Computed values

DFT-r2SCAN run on TaPtB (#63) finished: calculated band gap = 0.00 eV
DFT-HSE06 run on CrTaO₅ (#62) finished: calculated band gap = 1.18 eV
r²SCAN+rVV10 run on Tl₄Tb₃YS₈ (#166) (remark: 4f levels left out) finished: calculated band gap = 1.76 eV
DFT-HSE06 run on NH₄AlF₄ (#135) finished: calculated band gap = 9.45 eV
DFT-HSE06 run on TaTe₄I (#2) finished: calculated band gap = 0.68 eV
DFT-HSE06 run on C26H48Cl2P2Pd (P1) finished: calculated band gap = 4.39 eV
DFT-HSE06 run on MnVF₄ (#14) finished: calculated band gap = 3.21 eV
DFT-HSE06 run on Ba₂YCu₂CoO₇ (#47) finished: calculated band gap = 1.43 eV
DFT-HSE06 run on NbOsSb (#216) finished: calculated band gap = 0.93 eV
DFT-r2SCAN run on NaLaBe2H8 (P-3) finished: calculated band gap = 3.90 eV
DFT-HSE06 run on La2ZnIrO6 (P21/c) finished: calculated band gap = 1.42 eV
r²SCAN+U run on Na₃Cr₄F₁₂ (#148) finished: calculated band gap = 1.11 eV
DFT-HSE06 run on C15H17N5O (P-1) finished: calculated band gap = 2.95 eV
DFT-HSE06 run on BaAg₂F₆ (#15) finished: calculated band gap = 3.06 eV
DFT-HSE06 run on EuBiV₂O₈ (#119) finished: calculated band gap = 2.84 eV; vs observed: EuBiV2O8 (alloy, I41/amd): band gap = 2.64 eV (diffuse reflectance)
DFT-HSE06 run on Rb₂Sn₂SeS₂ (#12) finished: calculated band gap = 0.87 eV